| compound | symmetry | case | method | remark | magnetic moment per atom [Bohr magnetons per atom] | experiment |
|---|---|---|---|---|---|---|
| CoNi4Cu3 | Cmmm | - | HISS | - | 0.7 | - |
| CoNiCu5 | Cm | - | vdW-DF-C09 | - | 0.2 | - |
| PuNTe | P4/nmm | - | LDA | - | 1.2 | - |
| lithium chromium bromide Li2CrBr4 | C2/m, #12 | +1.6% biaxial strain in the (010) plane | MGGAC | - | 0.0 | - |
| ZrRuCoAl intermetallic | F-43m, #216 | on the lattice of ZrRuCoGa | r2SCAN | - | 0.0 | - |
| TiFe2Al intermetallic | P4/mmm, #123 | -0.75% biaxial strain in the (100) plane | PBEsol | - | 0.1 | unstrained TiFe2Al (phase not stated): saturation moment per atom 0.0275 μB (4.2 K) |
| Rb2CrCl2Br2 | I4/mmm, #139 | on the lattice of Rb2MgCl2Br2 | PBEsol | - | 0.6 | - |
| TiFe4Ir intermetallic | F-43m, #216 | -2.4% uniaxial strain along [001] | rVV10 | - | 1.2 | - |
| W2VS4Te2 | P3m1 | - | optPBE-vdW | - | 0.1 | - |
| FePt2Zn | Pmmm | spins 120° spiral | AM05 | - | 0.0 | - |
| chromium vanadium zirconium nitride CrVZrN3 | P3m1, #156 | +1.5% biaxial strain in the (0001) plane, other dimensions held | r2SCAN | - | 0.7 | - |
| Co4CuRhAl2 intermetallic | Cmmm, #65 | - | r2SCAN | - | 0.8 | - |
| NiFe intermetallic | P42/mmc, #131 | started as P42/mmc | MS-B86bl | - | 1.7 | Fe0.5Ni0.5 (alloy, Fm-3m): saturation moment per atom 1.56 μB (single crystal, 300 K, disordered, volume magnetization) |
| Co3Si2 | R-3m | on the lattice of Co3Ge2 | v2-sregTM | - | 0.3 | - |
| bcc Fe | Im-3m | - | TPSS | - | 2.2 | saturation moment per atom 2.22 μB (from saturation magnetisation) |
| MnRh5Ag2 | I4/mmm | - | PBEsol | not the ground state | 0.3 | - |
| ErIrSi3 | I4mm | -0.8% uniaxial strain along [001] | PBEsol+SOC | - | 0.5 | - |
| CoAg4Al3 intermetallic | R3m, #160 | spins alternating (0001) planes | PBEsol | - | 0.0 | - |
| UAsS | P4/nmm | - | PBEsol+SOC | doubtful | 0.5 | saturation moment per atom 0.39 μB (4.2 K, spontaneous moment from easy-axis magnetisation) |
| L12 Fe3Ge | - | +2% uniaxial strain along [001], other dimensions held | PBEsol | - | 1.6 | unstrained Fe3Ge (cubic L1_2 (ε1), Pm-3m): saturation moment per atom 1.65 μB (0 K) |
| barium scandium ruthenium oxide Ba2ScRuO6 | Fm-3m, #225 | - | PBEsol | not the ground state | 0.3 | - |
| Mn7Ni3 intermetallic | C2/m, #12 | - | PBEsol | not the ground state; doubtful | 0.4 | - |
| Fe3Au8 intermetallic | C2/m, #12 | spins alternating (010) planes | HSE06 | - | 0.0 | - |